Simulation summary

| compound | space group | case | expt. | theory | volume [Å³ per atom] |
|---|---|---|---|---|---|
| Al3Hf2Zr2 | P6/mmm | - | - | PBE | 19.6 |
| Na3Fe2O4 | C2221 | - | - | r2SCAN | 12.9 |
| CoNNa | P2_1/c | - | - | r2SCAN | 13.3 |
| F3NaV | Cc | - | - | r²SCAN+U | 13.3 |
| AlKMg2Se4 | I-42m | - | - | r²SCAN+rVV10 | 26.1 |
| F8Li4Mn | P2 | - | - | r²SCAN+U | 10.8 |
| Mn2O6TcTi | R3 | - | - | r²SCAN+U | 11.1 |
| NaSi2BO6 | C2 | - | - | r2SCAN | 11.8 |
| strontium hexafluorogermanate | R-3 | - | - | HSE06 | 18.0 |
| potassium ruthenate | Pnma | - | - | r2SCAN | 17.9 |
| MnBe3 | Cmmm | no spin | - | PBE | 8.9 |
| strontium yttrium niobate | Fm-3m | - | Sr2YNbO6 (P21/c): volume 14.05 Å³/atom (293 K, diffraction) | r2SCAN | 14.5 |
| potassium uranate | I4/mmm | - | volume 17.62 Å³/atom (diffraction) | r2SCAN | 17.8 |
| Al2OsPt | P4/mmm | - | - | r2SCAN | 13.7 |
| LaLiMnTe3 | Cmcm | - | - | r2SCAN | 27.3 |
| CuF5Fe | C2/c | - | - | PBE | 19.0 |
| BaRuP | P4/nmm | - | - | r2SCAN | 27.4 |
| KPaF6 | P-31c | - | - | r2SCAN | 26.3 |
| Ca4LaSbTe4 | I4/m | - | - | r2SCAN | 33.2 |
| CCl2Cr3N | R3m | - | - | r²SCAN+rVV10 | 12.9 |
| NaO8ScW2 | C2/c | - | - | r2SCAN | 12.0 |
| LaMg6Zn3 | P6/mmm | without spin polarization | - | r2SCAN | 21.8 |
| Cl3InTi | Pnma | - | - | r²SCAN+rVV10 | 24.8 |
| CrFeMgO4 | Imma | - | - | r²SCAN+U | 10.6 |